Computed values

According to DFT-PBEsol, AlInPSb (space group Pmm2) (-1% strain applied along the [001] axis) has an E$_{strain}$ of 0.448 meV atom⁻¹ and a σ (uniaxial, tension positive) of -0.519 GPa.

According to DFT-PBE, AlIn$_2$N$_6$Sc$_3$ (space group C2/m) ((001) in-plane biaxial strain of -1.5%) has a lattice parameter a of 13.62 Å, a unit cell dimension b of 3.168 Å, a c-axis length of 6.420 Å, a calculated density of 5.824 g/cm3, an average nearest-neighbor distance ⟨d$_{NN}$⟩ of 2.162 Å and a d$_{min}$(In–first shell) of 2.242 Å.

At the DFT-HSE06 level, In6P3As2Sb (space group P-4m2) (at 8 GPa) shows a computed smallest direct gap of 1.200 eV.

At the DFT-PBEsol level, O$_2$SeSr$_3$ (space group I4/mmm) shows a heat of formation of -2.3 eV per atom.

At the DFT (LDA) level, In4NSb3 (space group P-4m2) shows a volume of 28 Å3/atom.

According to DFT-PBE, Ge$_2$Mo$_3$SiTi$_3$ (space group P$\bar{6}$2m) has a calculated density of 7.144 g/cm3, an average nearest-neighbor distance ⟨d$_{NN}$⟩ of 2.573 Å, a lattice parameter a of 7.031 Å, a c-axis length of 3.284 Å and an average distance from the Mo site to its 12 nearest neighbors of 2.841 Å.

According to PBE0, cubic perovskite CaO$_3$Ti has a computed energy gap of 4.1 eV. As measured, CaO3Ti (Pnma) has a band gap of 3.5 eV (approximate value).

According to DFT-PBEsol, Fe$_2$IrOsTa$_4$ (space group R$\bar{3}$m) (-2.4% strain applied along the [0001] axis) has an avg. transverse strain ε$_T$ of 0.863 %.

At the r²SCAN+D3(BJ) level, TeZn (space group P6$_3$mc) shows a computed smallest direct gap of 1.964 eV. Experimentally, TeZn (zinc blende, F-43m) has a band gap of 2.25 eV.

According to DFT-PBEsol, Ge$_7$Si (space group Pmm2) has a calculated density of 4.968 g/cm3, an average nearest-neighbor distance ⟨d$_{NN}$⟩ of 2.428 Å, a lattice parameter a of 3.989 Å, a unit cell dimension b of 7.978 Å, a c-axis length of 5.635 Å and an average distance from the Si site to its 4 nearest neighbors of 2.410 Å.

According to DFT-PBE, O$_2$SnZn (space group P$\bar{4}$m2) has an electronic density of states near the Fermi level (within about 0.2 eV) of 0.049 states/eV per atom.

According to DFT-PBEsol, Al$_2$Ru (space group Fm$\bar{3}$m) has an electronic density of states near the Fermi level (within about 0.2 eV) of 0.412 states/eV per atom and a Fermi velocity averaged over the Fermi surface of 7.606 10⁵ m/s.

According to DFT-r2SCAN, a two-dimensional structure of MoS$_2$ (uniaxial strain of +3% parallel to the shortest primitive vector) has an ionization potential (IP) of 6.0 eV.

At the DFT-r2SCAN level, NbO$_4$Sc (space group Cmmm) (applied [100]–[001] shear of +3.6%) shows a computed energy gap of 2.5 eV. When unstrained NbO4Sc (monoclinic wolframite-type, P2/c) is measured, the band gap is 4.8 eV (powder, UV-vis diffuse reflectance).

According to PW91, rutile-type O$_2$Zr (space group P4$_2$/mnm) has a computed smallest direct gap of 3.594 eV. As measured, O2Zr (monoclinic, P21/c) has a smallest direct gap of 5.3 eV (electron energy loss spectroscopy).

At the SCAN level, NbNiSi$_2$ (space group Pmm2) shows a computed energy gap of 0.0 eV.

According to WC, BaHf$_2$O$_6$Pb (space group P4/mmm) has a volume of 14 Å3/atom.

According to DFT-r2SCAN, a two-dimensional structure of Pt$_2$Te$_6$V has an electronic density of states near the Fermi level (within about 0.2 eV) of 0.333 states/eV per atom, a spin polarization around the Fermi energy of 47.52 % and a largest atomic spin magnetic moment of 1.873 Bohr magnetons.

At the SCAN level, Co$_2$Fe$_5$Pd$_2$Pt (space group Amm2) shows an electronic density of states near the Fermi level (within about 0.2 eV) of 0.665 states/eV per atom, a spin polarization around the Fermi energy of -62.46 % and a largest atomic spin magnetic moment of 3.187 Bohr magnetons.

According to MEAM (force field), CoFeMn$_2$ (space group F$\bar{4}$3m) ((111) in-plane biaxial strain of +1%) has an E$_{strain}$ of 2.445 meV atom⁻¹ and an average in-plane stress (tensile positive) of 3.300 GPa.

At the PBE+D3(BJ) level, S$_3$SeW$_2$ (space group Pmm2) shows a lattice parameter a of 3.185 Å, a unit cell dimension b of 12.34 Å, a c-axis length of 5.512 Å, a calculated density of 8.322 g/cm3, an average nearest-neighbor distance ⟨d$_{NN}$⟩ of 2.427 Å and a d$_{min}$(Se–first shell) of 2.523 Å.

According to DFT-r2SCAN, PbSi$_6$Sn (space group R3m) has a bulk modulus B$_0$ of 74 GPa.

According to DFT-PBEsol, a two-dimensional structure of Sb$_2$Se$_2$Te (isotropic in-plane strain of -1.5%) (remark: doubtful) has an E$_{vac}$ − E$_{CBM}$ of 4.5 eV.

At the DFT-PBEsol level, a two-dimensional structure of InTe (keeping the InSe lattice) shows an average nearest-neighbor distance ⟨d$_{NN}$⟩ of 2.775 Å, a separation of the outermost nuclei along the surface normal of 3.901 Å and an average distance from the Te site to its 3 nearest neighbors of 2.837 Å.

According to PET-MAD-S 1.6 (machine-learned potential), CCrMo$_3$N$_3$ (space group Pm) (at a pressure of 1.5 GPa) has a volume of 10 Å3/atom.

According to r²SCAN+rVV10, FeNbO$_6$Pb$_2$ (space group P4/mmm) has a volume of 13 Å3/atom.

According to HSE06@PBE, C$_2$Ca (space group I4/mmm) has a computed energy gap of 2.4 eV.

At the rev-vdW-DF2 level, MoTe$_4$W (space group P$\bar{6}$m2) (remark: without LO-TO splitting) shows a highest optical phonon frequency at Γ of 282 1/cm.

According to SevenNet-l3i5 (machine-learned potential), Co$_6$Ge$_3$Si$_3$Zr (space group P$\bar{6}$m2) ((0001) in-plane biaxial strain of +2%) has a volume of 13 Å3/atom.

According to MS2, a sheet of Bi2Te3 (-0.5% biaxial strain in its plane) has an E$_{vac}$ − E$_{CBM}$ of 4.3 eV.

At the PET-OMAD-S (machine-learned potential) level, TaNbC2 (space group P-6m2) shows a bulk modulus B$_0$ of 240 GPa.

According to PET-OMat-S (machine-learned potential), CoGa$_5$Tb (space group P4/mmm) ((100) in-plane biaxial strain of +1.2%) has an E$_{strain}$ of 2.995 meV atom⁻¹ and an average in-plane stress (tensile positive) of 2.135 GPa.